Simulation summary

the cesium gallium sulfide CsGaS2 [C2] was studied in DFT (PBEsol), where its static εr equals 7.7. Within MACE-MPA-0 (machine-learned potential), AgCu2AsTe4 [I-42m] is found to have an isotropic shear modulus μ (Hill approximation) of 11.05 GPa, a VRH Young's modulus of 30.43 GPa, a c11 of 54.63 GPa, a c12 of 38.50 GPa, a c13 of 34.92 GPa and a c33 of 47.25 GPa. InPO2 [R-3m] was studied in DFT-LDA (remark: without LO-TO splitting), where its top zone-centre optical mode equals 464 cm-1. Within evGW@r2SCAN, the scandium indium nitride Sc2InN3 [P-3m1] (-3.6% biaxial strain in the (0001) plane) is found to have a calculated VBM–CBM gap of 2.06 eV. titanium triselenide [P21/m] was studied in rVV10, where its mean density of states in a window of roughly ±0.4 eV centred on EF equals 0.231 states/eV per atom, its isotropic shear modulus μ (Hill approximation) equals 16.83 GPa, its VRH Young's modulus equals 43.47 GPa and its Poisson's ratio (Hill) equals 0.291. NbSiP [P4/nmm] (+4.5% shear strain between [001] and [110]) was studied in PBEsol+DMFT, where its largest long-lived d-shell local moment in the paramagnetic state equals 0.000 μ_B, its largest instantaneous d-shell moment m_inst equals 1.698 μ_B and its mass enhancement factor equals 1.048. Within HSE06 hybrid DFT, ordered In0.25Al0.75P0.5Sb0.5 [Cm] is found to have an enthalpy of formation of -0.36 eV atom⁻¹. Rb5AgO2Te [P4/mmm] was studied in HSE06 hybrid DFT, where its calculated VBM–CBM gap equals 2.39 eV. As measured, Sr2MnO2Cl2 (I4/mmm) has a = 4.092, c = 14.938 Å (150 K, neutron powder diffraction). Sr2MnO2Cl2 [I4/mmm] was studied in r2SCAN meta-GGA, where its mass per unit volume equals 4.238 g cm⁻³, its mean NN distance equals 2.433 Å, its cell length a equals 4.153 Å, its lattice parameter c equals 15.13 Å and its mean Mn-site bond distance (CN = 4) equals 2.076 Å. Within SevenNet-l3i5 (machine-learned potential), strontium orthogermanate [I4/mmm] is found to have an enthalpy of formation of -2.42 eV atom⁻¹. Within DFT (PBEsol), SnZn3Se2STe [Cm] is found to have an enthalpy of formation of -0.46 eV atom⁻¹. ordered Mg0.5Zn0.5Pt [P4/mmm] was studied in DFT (PBEsol), where its volume equals 14.5 Å^3/atom. ordered Mg0.8Hg0.2O [C2/m] was studied in PET-MAD-S 1.6 (machine-learned potential), where its volume equals 10.4 Å^3/atom. Within HSE06 hybrid DFT, MgSiPSb [I212121] is found to have a mass per unit volume of 3.412 g cm⁻³, a mean NN distance of 2.430 Å, a cell length a of 5.921 Å, a unit cell dimension b of 6.142 Å, a lattice parameter c of 10.98 Å and a mean Sb-site bond distance (CN = 4) of 2.656 Å. Within DFT (PBEsol), the zirconium nickel aluminum antimonide Zr2Ni2AlSb [I-42d] is found to have a calculated minimum direct band gap of 0.490 eV. Au2CdGeSe2Te2 [Fmm2] was studied in EV93, where its calculated VBM–CBM gap equals 0.00 eV. Within DFT (PBEsol), the scandium thallium indium chloride ScTl2InCl6 [R3] (+3% uniaxial strain along [1-100]) is found to have an E(ε) − E(0) of 0.748 meV per atom and a uniaxial tensile stress (negative in compression) of 0.271 GPa. Within HISS, Sc2Rh2Zn [Immm] is found to have a mean density of states in a window of roughly ±0.2 eV centred on EF of 0.363 states/eV per atom. Within DFT (PBEsol), Sc2ZrIn [P4/mmm] (+2% biaxial strain in the (001) plane) is found to have a volume of 22.5 Å^3/atom. Within mBEEF, GeSiC [P3m1] (-1% uniaxial strain along [0001]) is found to have a mean density of states in a window of roughly ±0.2 eV centred on EF of 0.169 states/eV per atom. Within DFT (PBEsol), the scandium aluminum nitride ScAl2N3 [Imm2] is found to have a transverse elastic wave velocity in the polycrystal of 4.658 km/s and a θD^el of 685.4 K. Within PET-MAD-S 1.6 (machine-learned potential), high-temperature Ru2Ge3 (at 6 GPa) is found to have a lowest ω_opt(Γ) (< 0 if imaginary) of 20.20 cm-1. Within r2SCAN+rVV10, TiMo7 [P4/mmm] (-3% biaxial strain in the (001) plane) is found to have a calculated VBM–CBM gap of 0.00 eV. Within TASK, In2BiSbS6 [Pmn21] (+1.5% biaxial strain in the (100) plane, other dimensions held) is found to have a calculated minimum direct band gap of 2.606 eV. Be3Zn3S5Se [P3m1] (-1% biaxial strain in the (0001) plane) was studied in r2SCAN meta-GGA, where its static εr equals 8.0. Ga4BP4Sb [R3m] (at 3 GPa) was studied in HSE12, where its volume equals 19.4 Å^3/atom. Within r2SCAN meta-GGA, the indium hafnium oxide In2HfO5 [Cmcm] is found to have a volume of 14.3 Å^3/atom. Within r2SCAN meta-GGA, PoGa2Te4 [I4/m] is found to have a lowest ω_opt(Γ) (< 0 if imaginary) of 64.11 cm-1, a relative permittivity εr (electronic contribution, averaged over directions) of 11.33 and a static refractive index n(0) averaged over directions of 3.366. the silver gallium tin sulfide AgGaSnS4 [I-4] was studied in HSE06 hybrid DFT, where its calculated VBM–CBM gap equals 2.60 eV. Within AM05, MgPb4SSe4 [R3m] (remark: doubtful: it includes the strain energy of another functional's geometry) is found to have an enthalpy of formation of -0.49 eV atom⁻¹. Within vdW-DF, Ge3Si6C [R3m] (remark: doubtful: it includes the strain energy of another functional's geometry) is found to have an enthalpy of formation of 0.27 eV atom⁻¹. Within HSE06@PBE, Ca2PCl [R-3m] is found to have a calculated minimum direct band gap of 2.604 eV.